First-principles data

Formula  Space group  System  Theory  Average volume per atom [Å³/atom]  observed
beta-gallium(II) selenide  -  -  vdW-DF-cx  24.6  volume = 24.13 Å³/atom (diffraction)
SrICl  Pnma, No. 62  -  r2SCAN meta-GGA  31.3  -
CaAlSiH  P-3m1  -  r2SCAN+D3  17.3  -
InZrCl4F  C2/m, No. 12  -  r2SCAN+rVV10  25.0  -
SnCl2·H2O  P2_12_12_1, No. 19  -  r2SCAN+rVV10  17.5  -
LiCuZnS2  P3m1, No. 156  -  r2SCAN meta-GGA  16.6  -
WMo2Te6  R3m, No. 160  -  optB88-vdW  26.3  -
ThScIn2Sn4  P4/mmm, No. 123  spin polarization neglected  r2SCAN+rVV10  24.8  -
SrScAs  I4/mmm, No. 139  -  r2SCAN+rVV10  25.9  -
LiScB2C2  Cmc2_1, No. 36  -  r2SCAN meta-GGA  8.4  -
Ba3InSe4Cl  I4/mcm, No. 140  -  r2SCAN+rVV10  30.6  volume = 30.39 Å³/atom (153 K, diffraction)
In4Sn  I4/m, No. 87  -  DFT (PBEsol)  25.8  -
Au2SbP2  C2/m, No. 12  -  r2SCAN meta-GGA  21.5  -
CaPdCuAl3  P-6m2, No. 187  spin polarization neglected  r2SCAN+rVV10  17.3  -
LiBe2As2  P-3m1, No. 164  -  r2SCAN meta-GGA  15.5  -
RbHSeO3  P1  -  r2SCAN meta-GGA  17.5  -
ordered Mg0.5Zn1.5TiO4  P222_1, No. 17  -  r2SCAN meta-GGA  10.7  -
PtGeO4  Fdd2, No. 43  -  r2SCAN meta-GGA  10.1  -
Zr2PTe  P63/mmc  no spin  r2SCAN meta-GGA  22.1  -
Lu3In2Ga7O18  Cm, No. 8  -  r2SCAN meta-GGA  12.3  -
LiCrSe2  I41/amd  -  r2SCAN meta-GGA  18.6  -
ThPtAu  Cmcm, No. 63  -  r2SCAN meta-GGA  22.4  -
LiMgNb3O9  Cc, No. 9  -  r2SCAN meta-GGA  11.6  -
InRhCl6  P312, No. 149  -  rev-vdW-DF2  24.8  -